Simulation summary

We ran DFT-PBEsol on zinc-blende ZnS in F-43m and found that its energy of formation is -0.8 eV/atom. Experimentally, it has a formation enthalpy of -206 kJ/mol (zincblende, 298.15 K).

When Sr<sub>2</sub>MnF<sub>6</sub> in Cmce is calculated with PBE+U, the lattice constant a is 16.00 Å, the lattice constant b is 5.739 Å and the lattice constant c is 5.737 Å.

We ran DFT-PBEsol on Si<sub>2</sub>GeO<sub>6</sub> in C222 (pressure: 5 GPa) and found that its volume is 14 Å³/atom.

We ran DFT (LDA) on Sn<sub>2</sub>PbSi<sub>5</sub> in Cmm2 and found that its computed band gap is 0.0 eV.

We ran DFT-PBE on B2 ScRu (under biaxial strain of +1.5% in the (001) plane) and found that its computed band gap is 0.0 eV.

We ran DFT-PBEsol on a two-dimensional (2D) nanosheet of WSe<sub>2</sub> and found that its electron affinity is 3.5 eV.

When YSc3In2N6 in Cm is calculated with DFT-PBE, the shortest distance from In to its first shell of neighbours is 2.297 Å and the longest distance from In to its first shell of neighbours is 2.458 Å.

When Li<sub>2</sub>TaNbSe<sub>6</sub> in R3 is calculated with DFT (LDA), the hole mass (harmonic mean over directions) is 0.433 m_e.

When HfTi<sub>2</sub>NbN<sub>4</sub> in Pmm2 (pressure: 3 GPa) is calculated with DFT-PBE, the longest distance from Nb to its first shell of neighbours is 2.267 Å and the change in volume is -1.071 %.

We ran PBE+D3(BJ) on CoSnH<sub>3</sub> in Cmcm (uniaxial [001] strain of +3%) and found that its volume is 10 Å³/atom.

When In<sub>2</sub>PAs in P-4m2 (under biaxial strain of -1.2% in the (001) plane) is calculated with PET-MAD-S 1.6+D3(BJ) (machine-learned potential) (remark: without LO-TO splitting), the top optical phonon is 302 cm-1.

We ran PW91 on Ru<sub>2</sub>GeSi in P2<sub>1</sub> (remark: doubtful: the gap is so narrow that the bands may be crossed or inverted) and found that its computed band gap is 0.1 eV. Experiment gives RuSi0.5Ge0.5 (alloy, P213) a band gap of 0.2 eV (electrical transport).